Calculated properties

SrVHO2 [P4/mmm]; r²SCAN; volume 11.3 Å^3/atom
cubic AlH₃ [Pm-3m]; r²SCAN; volume 9.7 Å^3/atom [measured: AlH3 (Pnnm): volume = 9.52 Å³/atom (293 K, diffraction)]